DFT results

formula, symmetry, system, theory, remark, result, observed
VLiCs2S4, Fddd, +2.4% uniaxial strain along [010], PBEsol, -, largest Cs–ligand distance in the first coordination shell 3.851 Å; mean lateral strain ε_lat -0.629 %, -
W2Se3Te, P-3m1, P-3m1 order with 20% unlike pairs, PBE+D3(BJ), -, enthalpy of formation -0.4 eV/atom, -
SnGeTe2, R-3m, +3.6% biaxial strain in the (0001) plane, PBE0, -, computed band gap 0.0 eV, -
Ga2CuAgSe4, I-4, -1.5% uniaxial strain along [110], PBEsol, -, V/N 23 Å³ per atom, -
TaNbO5, Pmc21, -1.5% biaxial strain in the (010) plane, PBE, -, direction-averaged hole mass m_h (harmonic mean) 4.566 m_0; energy relative to the unstrained structure 2.033 meV/atom; direction-averaged in-plane stress σ_ip (positive for tension) -0.971 GPa, -
double perovskite AlLiNa2H6, -, +1% uniaxial strain along [110], PBEsol, -, frequency of the lowest Γ-point optical mode (negative values denote imaginary frequencies) -301.2 cm-1; mean clamped-ion dielectric constant 3.763; polarization-averaged long-wavelength refractive index 1.940, -
MoWSi4, C2/m, -, LDA, -, DOS within ~0.2 eV of E_F 0.084 states/eV per atom, -
Cd2SSe, R3m, -, PBE, -, density ρ 4.995 g/cm³; mean NN distance 2.607 Å; unit-cell parameter a 4.288 Å; unit-cell edge length c 42.06 Å; average Cd-site bond length (4 nearest neighbors) 2.628 Å, -
Ti2SnSr3O9, P4/mmm, -, rigid-ion Morse (force field), -, V/N 13 Å³ per atom, -
rock-salt NbC, Fm-3m, -, LDA, -, elastic tensor component C44 185.8 GPa; transverse sound velocity v_t of the polycrystalline aggregate 5.346 km s⁻¹; Debye temperature derived from elastic moduli 795.1 K, "C44 150 GPa (rock salt, single crystal), Debye temperature 790 K (calorimetric, T³ term of the low-temperature heat capacity)"
Cd2CaP2, P-3m1, -1% biaxial strain in the (0001) plane, HSE06@PBE, -, computed minimum vertical band gap 1.709 eV, "unstrained Cd2CaP2 (P-3m1): band gap 1.58 eV (powder, photoluminescence)"
TiSi, Cmmm, +2.4% biaxial strain in the (100) plane, PBEsol, -, V/N 14 Å³ per atom, -
zinc-blende InP, F-43m, +3.6% shear strain between [110] and [001], PBE, without LO-TO splitting, highest optical phonon frequency at Γ 287 cm-1, "InP (F-43m): highest zone-centre phonon 304 cm⁻¹ (at room temperature, by Raman scattering, on a single crystal)"
beta-HfNI, -, -, MACE-MPA-0+D3(BJ) (machine-learned potential), without LO-TO splitting, highest optical phonon frequency at Γ 562 cm-1, -
VTiC2, P4/mmm, -, PBE, -, frequency of the lowest Γ-point optical mode (negative values denote imaginary frequencies) 280.0 cm-1, -
NaCoGe2O6, C222, -, PBE+U, -, "computed E_CBM − E_VBM over the mesh k-points only (may exceed the true E_g, taken as 0 if below 0.1 eV) 1.59 eV", -
FeNi3Si4, R3, -, PBEsol, -, V/N 11 Å³ per atom, -
Al, I4/mmm, -, PBE, -, electronic DOS g(E_F) 0.457 states/eV per atom; mean Fermi velocity ⟨v_F⟩ 14.99 10⁵ m/s; ΔE vs. FCC 71.49 meV/atom, -
Pd2Si, Fm-3m, "+1.5% biaxial strain in the (001) plane, other dimensions held", BLYP, -, frequency of the lowest Γ-point optical mode (negative values denote imaginary frequencies) 136.3 cm-1, -
MoW3O12, Amm2, "+2.4% uniaxial strain along [010], other dimensions held", PET-MAD-S 1.6 (machine-learned potential), -, "energy relative to the unstrained structure 7.285 meV/atom; σ (uniaxial, tension positive) 6.890 GPa", -
MoO3, -, "2D sheet, +0.5% biaxial strain in its plane", PBE, -, electron affinity 6.5 eV, -
ZrHfC2, R-3m, -, PW91, -, DOS within ~0.2 eV of E_F 0.147 states/eV per atom, -
TiPbN2, P3m1, -, PET-MAD-S 1.6+D3(BJ) (machine-learned potential), -, V/N 17 Å³ per atom, -
Sn2Mn3Ge3As6, I-4, -, PBE, -, enthalpy of formation 0.1 eV/atom, -